First-principles data

At the r2SCAN level, CaGaF5 (C2/c) shows a volume of 14.0 Å³/atom.
At the r2SCANh level, SrHg<sub>7</sub>Zn<sub>8</sub>S<sub>16</sub> (P1) shows a volume of 23.0 Å³/atom.
Measurements on CuC3N7H2 (P21/c) find a volume of 10.47 Å³/atom (296 K, diffraction). According to r2SCAN+rVV10, CuC3N7H2 (P21/c) has a volume of 9.8 Å³/atom.
At the r2SCAN level, Fe<sub>8</sub>Ga (R-3) shows a volume of 11.9 Å³/atom.
According to r2SCAN, Zr<sub>5</sub>Pb<sub>3</sub>S (P6<sub>3</sub>/mcm) has a volume of 21.8 Å³/atom.
According to r2SCAN, ordered Mg<sub>0.25</sub>Zn<sub>0.75</sub>Se (I-42m) has a volume of 23.6 Å³/atom.
At the r2SCAN level, Tc<sub>3</sub>Si (P4/mmm) shows a volume of 13.5 Å³/atom.
At the PBEsol level, Sc2Ni2Si (Immm) shows a volume of 15.0 Å³/atom.
At the HSE06+D3 level, Pb23MgO24 (Amm2) shows a volume of 19.0 Å³/atom.
Experimentally, AgGaTe2 (I-42d) has a volume of 29.51 Å³/atom (diffraction). At the r2SCAN+rVV10 level, AgGaTe<sub>2</sub> (silver gallium ditelluride) (P-4m2) shows a volume of 30.2 Å³/atom.
According to r2SCAN, Fe4Co5 (I4/mmm) has a volume of 11.4 Å³/atom.
According to r2SCANh, AgAuTeS<sub>3</sub> (P2<sub>1</sub>/c) has a volume of 26.3 Å³/atom.
Experimentally, SrMo2O5(SeO3)2 (P-1) has a volume of 14.75 Å³/atom (200 K, diffraction). According to r2SCAN+rVV10, SrMo<sub>2</sub>O<sub>5</sub>(SeO<sub>3</sub>)<sub>2</sub> (P-1) has a volume of 14.5 Å³/atom.
According to r2SCAN, Ni<sub>3</sub>PdSn<sub>4</sub> (P2<sub>1</sub>/m) has a volume of 17.8 Å³/atom.
According to r2SCAN+rVV10, CsLaTe<sub>2</sub> (R-3m) has a volume of 42.9 Å³/atom.
According to r2SCAN, HfZr<sub>8</sub>Nb<sub>7</sub>C<sub>16</sub> (P-1) has a volume of 12.2 Å³/atom.
According to r2SCAN, Sc<sub>3</sub>ZrN<sub>4</sub> (Cmmm) has a volume of 11.5 Å³/atom.
When BaZrO3 (Pm-3m) is measured, the volume is 14.73 Å³/atom (diffraction). At the r2SCAN+rVV10 level, BaZrO<sub>3</sub> (barium zirconium oxide) (I4/mcm) shows a volume of 14.7 Å³/atom.
At the r2SCANh level, Ba7CaPt8Te8O48 (P312) shows a volume of 15.1 Å³/atom.
At the HSE06 level, Al<sub>2</sub>Si<sub>2</sub>O<sub>7</sub> (C2/c) shows a volume of 10.6 Å³/atom.
Experimentally, Ba4B11O20F (Cmc21) has a volume of 12.04 Å³/atom (296 K, diffraction). At the r2SCAN level, Ba<sub>4</sub>B<sub>11</sub>O<sub>20</sub>F (Cmc2<sub>1</sub>) shows a volume of 12.1 Å³/atom.
According to r2SCAN, Zr<sub>36</sub>F (P-3m1) (non-spin-polarized) has a volume of 23.0 Å³/atom.
According to r2SCAN+U, Y<sub>7</sub>Cu<sub>16</sub>TiO<sub>32</sub> (P1) has a volume of 10.7 Å³/atom.
According to r2SCAN, ZnTi<sub>4</sub>N<sub>3</sub> (P6<sub>3</sub>/mmc) has a volume of 11.2 Å³/atom.